| Formula | Space group | System | observed | Functional | Calculated band gap [eV] |
|---|---|---|---|---|---|
| MgCd3O4 | Cmmm | - | - | PBEsol+SOC | 0.00 |
| CaMg4Pd2 | P42/mnm | (001) surface, 8.8-Å-thick slab | - | HSE06 | 0.00 |
| Sb2SeTe2 | P-1 | - | Sb2SeTe2 (alloy, R-3m): band gap = 0.42 eV (98 K, FTIR) | HSE06+D3 | 0.42 |
| OsBiSe | P21/c | (010) surface, 6.4-Å-thick slab | - | TPSS | 0.17 |
| SrCaHgP2 | Cmc21 | (110) surface, 12.3-Å-thick slab | - | HSE06 | 1.32 |
| Mg2Cd2HgSeTe4 | Cm | - | - | HSE06 | 1.61 |
| K4ZnSb2 | R-3m | (11-20) surface, 8.9-Å-thick slab | - | HSE06 | 0.85 |
| HfZr2PtAuNiAl3 | Imm2 | - | - | HSEsol | 0.00 |
| Hf2Pt2GaBi | I-42d | (110) surface, 8.9-Å-thick slab | - | LDA | 0.00 |
| Mg2Si | Fm-3m | (111) surface, 7.3-Å-thick slab | bulk Mg2Si (antifluorite, Fm-3m): band gap = 0.77 eV (0 K) | PBEsol | 0.66 |
| PtTeSe4 | P-1 | two-dimensional structure, 2-layer slab | - | optB88-vdW | 0.42 |
| Sc3Hf4Zr4 | Immm | (110) surface, 7.7-Å-thick slab | - | HSE06 | 0.00 |